Calculated properties

1. Fe4N3 (space group I4/mmm), spins alternating (100) planes: rMS-RPBEl average DOS within approximately ±0.4 eV of the Fermi level 0.791 states/eV per atom, highest spin magnetic moment among all atomic sites 2.086 Bohr magnetons
2. HfZr2Rh3 (space group Immm), -1% equibiaxial strain in (001): PBEsol average DOS within approximately ±0.2 eV of the Fermi level 0.429 states/eV per atom, ΔE vs. the undeformed cell 3.440 meV/atom, mean in-plane stress σ∥ (positive = tensile) -3.117 GPa
3. Co3ZnMn8O16 (space group P-4m2): PBE+U lattice parameter a 6.218 angstrom, c 8.069 angstrom
4. Al4SnSb2Se (space group I-42m): HSE06 calculated E_gap 1.50 eV
5. SbSe2 (space group C2/m), +2% equibiaxial strain in (001): rVV10 (remark: doubtful) CBM effective mass 0.14 m₀
6. KNaMnCl6 (space group P312): r2SCAN+rVV10 formation energy -1.66 eV per atom
7. HfPtSSe3 (space group Pm): BEEF-vdW (remark: without LO-TO splitting) ω_max(Γ) 355 1/cm
8. ZrNAt (space group Pmmn): HSE06+D3(BJ) calculated Eg (direct) 1.572 eV, directionally averaged hole effective mass (harmonic mean) 0.287 m₀
9. gamma-GaSe (space group R3m), +1% uniaxial strain along [11-20]: TASK calculated Eg (direct) 2.221 eV; vs expt.: unstrained GaSe (R3m): band gap 2.1 eV (Photoluminescence)
10. C36H32O4 (space group P-1), at 3 GPa: PET-OMat-S+D3(BJ) (machine-learned potential) cell volume per atom 7.9 Å³/atom; vs expt.: C36H32O4 (P-1) at ambient pressure: volume 9.75 Å³/atom (293 K, diffraction)
11. ordered HgS0.6Se0.4 (space group Cm): mBJ calculated Eg (direct) 0.343 eV
12. ordered CuIn0.5Ga0.5O2 (space group R-3m): HSE06 CBM effective mass 0.48 m₀
13. SrO (space group P6_3/mmc), +1% equibiaxial strain in (11-20): HSE06 calculated Eg (direct) 4.465 eV, median optical transition energy E_med 10.40 eV, ΔE vs. the undeformed cell 1.879 meV/atom, mean in-plane stress σ∥ (positive = tensile) 1.933 GPa; vs expt.: unstrained SrO (phase not stated): smallest direct gap 5.79 eV (2 K, at X)
14. CdCuTiSe4 (space group I-4): SCAN (remark: doubtful: it includes the strain energy of another functional's geometry) formation energy -0.60 eV per atom
15. ordered Hf0.25Ti0.75Si (space group Pmmm): r2SCAN cell volume per atom 15.2 Å³/atom
16. Au2Ag2Ga (space group C2/c): SevenNet-l3i5 (machine-learned potential) (remark: without LO-TO splitting) ω_max(Γ) 160 1/cm
17. ordered W0.6Mo0.4N (space group Cm), -0.5% equibiaxial strain in (001): r2SCAN longest center-to-vertex distance in the N coordination polyhedron 2.251 angstrom, (001) out-of-plane strain 0.483 %
18. CrPt2In (space group P4/mmm): HSE06 calculated E_gap 0.00 eV
19. AgGa (space group Pm-3m): LDA formation energy 0.06 eV per atom
20. Ga7PAs6 (space group R3m): r2SCAN theoretical density 5.135 g/cm³, average nearest-neighbor distance 2.431 angstrom, lattice parameter a 3.985 angstrom, c 68.31 angstrom, mean bond length between the Ga site and its 4 nearest neighbours 2.440 angstrom
21. Co2Cu2Ni (space group P-1), P-1 order with 61% unlike pairs: PBEsol total-energy difference E − E(ordered C2/m) -3.117 meV/atom, VRH Poisson's ratio 0.310, polycrystalline longitudinal sound velocity 5.877 km/s, aggregate shear-wave velocity VS 3.084 km/s, elastic-constant Debye temperature TD 465.1 K
22. Fe4PtPdNi2 (space group Cmmm), at 2.5 GPa: PBEsol (remark: doubtful) MCA energy (positive for easy-axis anisotropy) -0.078 meV/atom, volumetric magnetocrystalline anisotropy Kmc (positive for easy axis, negative for easy plane) -1.050 MJ/m³
23. Rh4CoAl5 (space group P4/mmm): SevenNet-0 (machine-learned potential) GH 47.06 GPa, isotropic Young's modulus in the Voigt–Reuss–Hill (VRH) scheme 130.3 GPa, stiffness matrix element C11 234.4 GPa, stiffness matrix element C12 165.9 GPa, stiffness matrix element C13 167.0 GPa, stiffness matrix element C33 222.5 GPa
24. PtCu3Al4 (space group Im-3m): r2SCAN bulk modulus B0 155 GPa
25. B3Sb2As (space group P3m1): HSE06 calculated E_gap 1.30 eV
26. SnPb3O6 (space group R3): rev-vdW-DF2 (remark: without LO-TO splitting) ω_max(Γ) 558 1/cm
27. BaCuSO (space group Pmmm), ε_[001] = +1.5%, uniaxial: HSE06 calculated E_gap 0.00 eV
28. WMoCo (space group Imm2): HSE06 lowest Γ-point phonon frequency excluding acoustic modes (imaginary reported as negative) -45.41 1/cm
29. InAl4BP6 (space group Cm): r2SCAN median optical transition energy E_med 5.120 eV
30. RhNiCuPt2 (space group P3m1), at 3 GPa: BEEF-vdW (remark: doubtful) cell volume per atom 15.0 Å³/atom
31. Co2AgCu3 (space group P4/mmm): r2SCAN (remark: doubtful: the cell is unstable against strain in DFT) stiffness matrix element C11 296.6 GPa, stiffness matrix element C12 61.57 GPa, stiffness matrix element C13 121.3 GPa, stiffness matrix element C33 193.1 GPa, stiffness matrix element C44 74.91 GPa
32. AgInVF6 (space group F-43m): HSE06 magnetic moment 0.11 Bohr magnetons per atom